PBE+U predicts that LiHgCrF6 [P-31c] has an average volume per atom of 13.1 Å³/atom.

LDA predicts that ordered In0.5AlGa0.5S3 [R3, No. 146] ((11-20) plane strained biaxially by +2.4%) has an average volume per atom of 18.5 Å³/atom.

PET-OMAD-S (machine-learned potential) predicts that CdBaSb2 [I4/mmm, No. 139] ((001) plane strained biaxially by -1.5%) has an average volume per atom of 30.2 Å³/atom.

PBEsol predicts that KO (dipotassium peroxide) [P-62m, No. 189] has an average volume per atom of 17.8 Å³/atom. As measured, KO (Cmce) has a volume of 19.10 Å³/atom (diffraction).

PBEsol predicts that Cd3Ag2Cu7 [P-4m2] has an average volume per atom of 14.2 Å³/atom.

PBE predicts that NiFe2 [Fd-3m, No. 227] has an average volume per atom of 11.7 Å³/atom.

LDA gives anti-Ruddlesden–Popper Ca4As2O [I4/mmm, No. 139] an average volume per atom of 21.6 Å³/atom.

PBE predicts that Ta2O5 (tantalum(V) oxide) [Pmm2, No. 25] has an average volume per atom of 12.5 Å³/atom. When Ta2O5 (Pmmm) is measured, the volume is 12.73 Å³/atom (diffraction).

MACE-MPA-0+D3(BJ) (machine-learned potential) gives ordered Ba0.5Sr0.5Hf0.5Ti0.5O3 [Pmmm, No. 47] (under uniaxial strain of -1% in the [001] direction) an average volume per atom of 13.3 Å³/atom.

PBE+D3(BJ) gives PtSSe [P1] an average volume per atom of 18.5 Å³/atom.

PET-OMat-S (machine-learned potential) predicts that α-cristobalite SiO2 [P41212] has an average volume per atom of 15.3 Å³/atom. In experiments on SiO2 (P41212), the volume is 14.27 Å³/atom (diffraction).

rigid-ion Morse (force field) predicts that ordered Sn0.75Ge0.25O2 [Cm, No. 8] has an average volume per atom of 13.1 Å³/atom.

PET-OMat-S (machine-learned potential) gives ScNi2 [Fd-3m] an average volume per atom of 13.7 Å³/atom. In the lab, it shows a volume of 13.72 Å³/atom (diffraction).

vdW-DF-cx predicts that PtHfS4 [P2/m, No. 10] has an average volume per atom of 19.9 Å³/atom.

SevenNet-0 (machine-learned potential) gives CrTaCN [Pmm2, No. 25] an average volume per atom of 9.9 Å³/atom.

SevenNet-0 (machine-learned potential) gives SnAlMn6C2 [P4/mmm, No. 123] an average volume per atom of 11.4 Å³/atom.